At the DFT (PBEsol) level, PtCu2Al3 (Fmm2) (at 4.5 GPa) shows a calculated bandgap of 0.0 eV. According to r2SCANh, ordered Zr0.5Ti0.5O2 (Cmmm) has a calculated bandgap of 3.3 eV. In experiments on Zr0.5Ti0.5O2 (alloy, Pbcn), the band gap is 3.65 eV (diffuse reflectance at room temperature). At the PBEsol0 level, ordered In0.5Al0.5Sb (P-4m2) shows a calculated bandgap of 1.5 eV. According to hybrid DFT (HSE06), BeTe (F-43m) has a calculated bandgap of 2.7 eV. In the lab, BeTe (F-43m) shows a band gap of 2.8 eV. According to PW91, SnGe2Te3 (P-3m1) (under uniaxial strain of +4.5% in the [11-20] direction, other dimensions fixed) has a calculated bandgap of 0.0 eV. According to HSE06@PBE, Ge2SSe (P21/m) has a calculated bandgap of 1.4 eV. Experiment gives Ge2SSe (alloy, Pnma) a band gap of 1.28 eV (optical absorption). At the DFT (PBEsol) level, ilmenite cadmium titanate shows a calculated bandgap of 3.0 eV. In the lab, CdTiO3 (R-3) shows a band gap of 4.0 eV (film, 151.04 nm, UV-Vis transmission). According to PBE+D3(BJ), antimony trisulfide (R-3m) has a calculated bandgap of 0.2 eV. When Sb2S3 (orthorhombic) is measured, the band gap is 1.7 eV (0 K, approximate). According to DFT-LDA, Sn3HfS8 (C2/m) (+1.5% biaxial strain in (100), no Poisson relaxation) has a calculated bandgap of 0.3 eV. At the DFT (PBEsol) level, Cu3PS4 (Pmn21) (+4.5% shear strain between [100] and [001]) shows a calculated bandgap of 1.0 eV. At the DFT-LDA level, YGe2SbSe5 (P3m1) shows a calculated bandgap of 0.7 eV. At the TPSS level, ordered MoS1.5Se0.5 (Imm2) shows a calculated bandgap of 0.7 eV. When MoS1.5Se0.5 (alloy, P63/mmc) is measured, the optical gap is 1.79 eV (1 layer, photoluminescence).